DFT results

titanium oxide TiO2 [No. 152], ε_[0001] = +0.5%, uniaxial / WC (remark: doubtful: the cells may differ in a second way, such as a distortion that only some of them made, so their differences needn't come from the stated change) / mean atomic volume: 17.6 A^3/atom [experimental value: unstrained TiO2 (P42/mnm): volume = 10.41 Å³/atom (diffraction)]
Sn2GeMgO4, 2D sheet, uniaxial Δa/a0 = -0.8%, with a the shortest lattice vector / GGA-PBEsol / hole effective mass (harmonic mean over directions): 4.663 m₀ / E_strained − E_unstrained: 0.159 meV/atom / uniaxial stress as force per unit width (positive for tension): -0.179 N/m
W2Mo2S7Se [No. 6], ε_[010] = -3%, uniaxial / PBE+D3(BJ) / calculated Eg^dir: 1.254 eV
wurtzite ZnO [No. 186], biaxial ε∥ = +1.5%, (11-20) plane / GGA-PBE / mean atomic volume: 12.6 A^3/atom [experimental value: unstrained ZnO (P63mc): volume = 11.90 Å³/atom (293 K, diffraction)]
ScGaN2 [R-3m], on the lattice of ScInN2 / GGA-PBE / lowest zone-center optical phonon frequency (negative if imaginary): -245.5 1/cm
wurtzite CdS [P63mc] / MACE-MPA-0+D3(BJ) (machine-learned potential) (remark: without LO-TO splitting) / highest-frequency Γ mode without LO–TO splitting: 289 1/cm [experimental value: CdS (F-43m): highest zone-centre phonon = 246 cm⁻¹ (film, 4.1 nm, 100 K, in situ resonant Raman)]
Al3P2As [Imm2] / GGA-PBEsol / longest P–neighbour distance in the first coordination sphere: 2.379 Å
hafnium titanium oxide HfTiO4 [No. 88] / r²SCAN / relative energy E_rel (reference: P-4m2 structure): -117.0 meV/atom
LaSnAlTiO6 [F-43m], -2.4% uniaxial strain along [001] / PET-OMAD-S (machine-learned potential) / mean atomic volume: 11.2 A^3/atom
strontium tantalum niobium oxide SrTaNb2O6 [No. 38] / GGA-PBE / E_form: -2.27 eV atom⁻¹
tungsten molybdenum selenide WMoSe4 [No. 11], ε_[100] = +1.2%, uniaxial / PBE+D3(BJ) / calculated band-gap energy: 0.00 eV [experimental value: Mo0.5W0.5Se2 (monolayer, P63/mmc): optical gap = 1.57 eV (monolayer, 300 K, photoluminescence)]
CuSbSe2 [Pmn21] / PBE+D3(BJ) / density of states N(E) averaged over approximately EF ± 0.2 eV: 0.302 states/eV per atom
PtPd2Ni3Si3 [Pm], +1% biaxial strain in the (001) plane / GGA-PBE / density of states N(E) averaged over approximately EF ± 0.2 eV: 0.248 states/eV per atom / E_strained − E_unstrained: 1.260 meV/atom / mean in-plane stress σ∥ (positive = tensile): 1.634 GPa
gallium aluminum nitride Ga2AlN3 [No. 8] / GGA-PBE / calculated Eg^dir: 2.384 eV [experimental value: Ga2AlN3 (alloy, P63mc): band gap = 4.09 eV (film, photoluminescence peak)]
Cu3CTe [No. 47] / SCAN (remark: doubtful: it includes the strain energy of another functional's geometry) / E_form: 0.54 eV atom⁻¹
B32 LiCd / RPBE / density of states N(E) averaged over approximately EF ± 0.2 eV: 0.333 states/eV per atom / mean carrier speed at the Fermi energy: 10.40 10⁵ m/s
InBAs2 [R3m] / GGA-PBEsol / calculated band-gap energy: 0.00 eV
Ti [Fm-3m] / r²SCAN / bulk modulus B0: 114 GPa [experimental value: Ti (P63/mmc): bulk modulus = 105.1 GPa (isothermal)]
Fe2CoPtNi4 [Pmm2], +3% uniaxial strain along [010] / GGA-PBEsol / mean atomic volume: 11.4 A^3/atom
WMoO6 [P4/n], -0.75% uniaxial strain along [100] / AM05 / calculated band-gap energy: 0.61 eV
strontium manganese oxide Sr2Mn2O5 [No. 123], ferromagnetic / LDA / density of states N(E) averaged over approximately EF ± 0.2 eV: 0.214 states/eV per atom / spin polarization around the Fermi energy: -5.41 % / maximum local spin moment: 3.080 Bohr magnetons [experimental value: Sr2Mn2O5 (Pbam): ordered moment = 3.44 μB (for Mn, 20 K, neutron powder diffraction)]
magnesium cadmium zinc selenide MgCd2ZnSe4 [No. 156] / SevenNet-0+D3(BJ) (machine-learned potential) / elastic stiffness c44: 10.94 GPa / νH: 0.383 / polycrystalline longitudinal sound velocity: 3.677 km/s / shear sound speed (polycrystalline): 1.600 km/s / Debye characteristic temperature from elastic data: 180.6 K
IrCo5 intermetallic [No. 38] / SevenNet-l3i5 (machine-learned potential) / Hill shear modulus: 83.92 GPa / E_Hill: 220.4 GPa / νH: 0.314 / polycrystalline longitudinal sound velocity: 5.164 km/s / shear sound speed (polycrystalline): 2.692 km/s / Debye characteristic temperature from elastic data: 395.7 K
nickel arsenide NiAs [No. 194], initial structure: wurtzite / SevenNet-l3i5 (machine-learned potential) (remark: doubtful) / relative energy E_rel (reference: Cmc21 structure): 230.5 meV/atom